Calculated properties

With PBE, we obtain for La4HfZr3O14 (R-3m) a v_L (polycrystal) of 6.494 km s⁻¹, a polycrystalline transverse sound velocity of 3.625 km s⁻¹ and an elastic-constant Debye temperature T_D of 492.5 K.
Calculations on an ordered Pt2Ge0.5Si0.5(1 0 0) slab (C2/m, monoclinic) (13.3 Å slab) with r2SCAN+SOC yield an electronic density of states near the Fermi level (within about 0.2 eV) of 0.259 states/eV per atom.
Calculations on Ru2CoPtAl4 (P4/mmm, tetragonal) with PET-OMat-S (machine-learned potential) yield a Voigt–Reuss–Hill shear modulus of 95.41 GPa, a VRH Young's modulus of 244.3 GPa, an elastic tensor component C11 of 276.6 GPa, an elastic tensor component C12 of 144.1 GPa, an elastic tensor component C13 of 125.2 GPa and an elastic tensor component C33 of 326.0 GPa.
With PBE, we obtain for Ti3Co3Ge2Si (P-6, hexagonal) (remark: doubtful: it includes the strain energy of another functional's geometry) an E_form of -0.6 eV/atom.
With r2SCAN, we obtain for the (11-20) surface of ScCuTe2 (P3m1) (6.4 Å film) a conduction band minimum below the vacuum level of 4.3 eV.
Calculations on an ordered Hf0.5Ti0.5N(0 1 0) slab (Pmmn, orthorhombic) (6.6 Å slab) with PBE yield an electron work function of 2.4 eV.
With r2SCAN, we obtain for Ga_Si (site 1 of 2) in MgZnSi2As4 (I-4, tetragonal) (25% Ga-doped) a unit-cell edge length a of 5.726 Å, a lattice parameter c of 11.10 Å, a mean dopant–neighbour distance over the 4 closest atoms of 2.436 Å and a volumetric strain based on volume per atom of 1.314 %.
Calculations on the (100) surface of HfTiO4 (P-421m) (7.1 Å film) with PBE yield an avg. NN distance r_NN of 1.916 Å, a slab thickness between the outermost nuclei of 6.771 Å and a minimum interatomic distance of 1.812 Å.
In the lab, unstrained HfSe2 (P-3m1) shows a = 3.742, c = 6.16 Å. With PBE+D3(BJ), we obtain for HfSe2 (P-3m1) (under -0.75% of biaxial strain in the (0001) plane) a unit-cell edge length a of 3.687 Å and a lattice parameter c of 6.095 Å.
Calculations on V_Ge^{0} (site 1 of 2) in GeSi2N4 (Pm, monoclinic) (28 atoms per supercell) with HSE06 (remark: doubtful) yield a calculated largest energy gap near the Fermi level of 2.356 eV and a total spin moment per cell of 4 μB.
Calculations on N_O (next to 1 Sb) in Cs2BiSbO4 (C2, monoclinic) (6.25% N-doped) with LDA (remark: doubtful: it relaxed to a cell whose proportions differ from the given one's by over 8%) yield a total spin moment per cell of 1 μB and a highest spin magnetic moment among all atomic sites of 0.426 μB.
With PBEsol, we obtain for a ScYO3(1 0 0) slab (C2/m, monoclinic) (11.6 Å slab) a conduction band minimum below the vacuum level of 2.3 eV.
Calculations on SnSi2 (Cm, monoclinic) with PBEsol yield a K_0 of 70 GPa.
Experimentally, CuInSe2 (I-42d) has a band gap of 1.04 eV (chalcopyrite, single crystal, 300 K, spectroscopic ellipsometry). With HSE06, we obtain for chalcopyrite CuInSe2 (I-42d) a calculated E_g of 0.6 eV.
Calculations on neutral antisite vanadium on the magnesium sublattice in NaMgVO4 (Cmcm, orthorhombic) (28 atoms per supercell) with PBEsol yield a total spin moment per cell of 3 μB.
In experiments on Co (Fm-3m), the mean surface energy is 2.282 J/m² (high temperature, near melting point). With PBEsol, we obtain for the (110) surface of Co (Fm-3m) (6.1 Å film) a surface energy σ of 2.9 J/m².